First-principles data

According to LDA, a neutral Cu interstitial in Cs2SrMgBi2 (P-4m2) (24-atom cell, from the pure elements) (remark: doubtful: it includes the strain energy of another functional's geometry) has a formation energy of 1.43 eV.
At the r2SCAN level, Ni substituting for In in a sheet of InGaTe2 (1 in 9) (remark: doubtful) shows a work function of 5.04 eV.
According to r2SCAN, AuBr2ClK4 (P2/m) has a shear modulus (Hill average) of 8.37 GPa, a Young's modulus (Hill average) of 21.37 GPa, a Poisson's ratio (Hill average) of 0.276, a longitudinal speed of sound in a polycrystal of 2.889 km/s, a transverse speed of sound in a polycrystal of 1.607 km/s and an elastic Debye temperature of 162.7 K.
At the HSE06 level, the (010) surface of LiAlSe2 (lithium aluminum diselenide) (Pna21) (8.3 Å film) shows an ionization potential of 6.87 eV.
At the HISS level, substitutional N on the O site in Cu7O12Sr (Im-3) (1 in 24) (remark: doubtful: the cell isn't fully relaxed) shows a density of states within about 0.4 eV of the Fermi level of 0.052 states/eV per atom.
According to PET-OMat-S (machine-learned potential), N2TaY (R-3m) has an elastic constant C44 of 167.2 GPa, a Poisson's ratio (Hill average) of 0.249, a longitudinal speed of sound in a polycrystal of 6.398 km/s, a transverse speed of sound in a polycrystal of 3.700 km/s and an elastic Debye temperature of 530.0 K.
According to r²SCAN+SOC, AuY2Zn7 (P-4m2) has a density of states within about 0.4 eV of the Fermi level of 0.496 states/eV per atom.
According to SOGGA, substitutional Si on the C site in CSb2Ti6 (P-62m) (1 in 6) (remark: doubtful: it includes the strain energy of another functional's geometry) has a substitution energy of -1.14 eV.
At the HSE06 level, the Ag3Mg4Pd2(10-10) surface (P-3m1) (3.9 Å film) (remark: doubtful) shows a work function of 3.57 eV.
According to PBEsol, AlCu2FeO4 (P-3m1) (remark: doubtful) has an elastic constant C44 of 40.55 GPa, a Poisson's ratio (Hill average) of 0.354, a longitudinal speed of sound in a polycrystal of 6.843 km/s, a transverse speed of sound in a polycrystal of 3.249 km/s and an elastic Debye temperature of 509.2 K.
At the HSE03 level, the Ag3Zr2(110) surface (I4/mmm) (7.1 Å film) shows a density of states within about 0.2 eV of the Fermi level of 0.754 states/eV per atom.
At the r2SCAN level, NbNi8 (I4/mmm) (remark: doubtful) shows a volume of 11.2 Å³ per atom.
According to HSE06, the (110) surface of TaMn (Pm-3m) (12.8 Å film) has a theoretical band gap of 0.00 eV.
At the HSE06 level, a neutral vacancy on the Ga sublattice (next to 1 In and 3 Te) in a sheet of Ga3In3STe5 (60-atom cell) (remark: doubtful) shows an electron affinity of 4.96 eV.
According to HSEsol, the CrCs2F6Na(110) surface (Fm-3m) (6.1 Å film) has a largest spin moment on one atom of 2.542 μB.
According to optB88-vdW, the (100) surface of LaPdGaAl2 (Imm2) (8.6 Å film) has a work function of 3.94 eV.
According to LDA, GeAs2 (germanium diarsenide) (Pbam) has a mean electron effective mass of 0.13 electron masses.
According to PBEsol, L10 FeNi (P4/mmm) has a net magnetic moment of 1.58 μB per atom. As measured, FeNi (alloy, Fm-3m) has a saturation moment per atom of 1.64 μB (magnetic induction).
According to SevenNet-0 (machine-learned potential), the Al2CuNi(110) surface (P4/mmm) (4.1 Å film) has a surface energy of 1.23 J/m².
According to r²SCAN+D3(BJ)-ATM, YInV2O8 (I-4m2) has a mean electron effective mass of 2.03 electron masses.
At the AM05 level, a neutral vacancy on the In sublattice in InMg2Nb (P4/mmm) (32-atom cell, from the pure elements) (remark: doubtful: it includes the strain energy of another functional's geometry) shows a formation energy of 2.75 eV.
According to HISS, HfAlC2 (P4/mmm) has a theoretical band gap of 0.00 eV.
According to PBEsol, the (100) surface of Pb4SnSSe4 (I4/m) (14.3 Å film) has a theoretical smallest direct gap of 0.216 eV.
According to HSE06, the (110) surface of Ag2ClBr (Fmm2) (8.1 Å film) has an electron affinity of 3.31 eV.